Simulation summary

## MgCaBr$_4$ in R$\bar{3}$m
DD-r2SCANH with spin-orbit coupling results
calculated energy band gap: 6.9 eV

## Cs$_2$I$_3$Br in C2/m
HSE06 results
calculated energy band gap: 2.5 eV

## K2Au in I4/mcm
r2SCAN results
calculated energy band gap: 0.0 eV

## LiCsTeO$_3$ in R3m
r2SCANh results
calculated energy band gap: 3.9 eV

## HfLuRbO$_4$ in P2/m
r2SCAN+rVV10 results
calculated energy band gap: 4.3 eV

## AcCu2Si2 in I4/mmm
r2SCAN+rVV10 results
calculated energy band gap: 0.0 eV

## Zn$_3$YP$_3$ in R3m
HSE06 results
calculated energy band gap: 0.8 eV

## beta-B2O3 in Cmc21
HSE06 results
calculated energy band gap: 10.6 eV
measured: B2O3 (amorphous): optical gap = 7.2 eV

## GaScH in Cmcm
r2SCAN results
calculated energy band gap: 0.0 eV

## RbB2F7 in C2
PBE0 results
calculated energy band gap: 10.8 eV

## Nb$_2$TiON$_4$ in Cmcm
r2SCAN results
calculated energy band gap: 1.5 eV

## TlYTe2 in R-3m
DD-RSH-CAM with spin-orbit coupling results
calculated energy band gap: 0.9 eV

## Na2TeO3 in Cm
GW (G0W0@r2SCAN) results
calculated energy band gap: 5.0 eV

## alpha-magnesium antimonide
evGW0 results
calculated energy band gap: 0.8 eV
measured: band gap = 0.82 eV (hexagonal)

## CsCu4As2 in R-3m
r2SCAN results
calculated energy band gap: 0.0 eV

## KBaHg2 in Fm-3m
PBE results
calculated energy band gap: 0.0 eV

## cadmium borohydride (Cd(BH$_4$)$_2$) in P$\bar{4}$n2
HSE06 results
calculated energy band gap: 5.3 eV

## half-Heusler SnIrTa
HSE06 results
calculated energy band gap: 1.6 eV
measured: optical gap = 2.4 eV (diffuse reflectance)

## ZrZnLi$_2$O$_4$ in Imm2
r2SCAN results
calculated energy band gap: 2.9 eV

## ZnRb$_2$GeO$_4$ in Cmc2$_1$
HSE06 results
calculated energy band gap: 4.6 eV

## Zr$_2$MgS$_3$ in P$\bar{3}$m1
r2SCAN results
calculated energy band gap: 0.0 eV

## mercury(II) hydroxide fluoride (Hg(OH)F) in P2$_1$2$_1$2$_1$
HSE06 results
calculated energy band gap: 2.8 eV

## ScCsO$_2$ in Pna2$_1$
r2SCAN results
calculated energy band gap: 4.4 eV

## Ti$_6$Cd$_6$TeO$_{20}$ in P1
HSE06 results
calculated energy band gap: 4.0 eV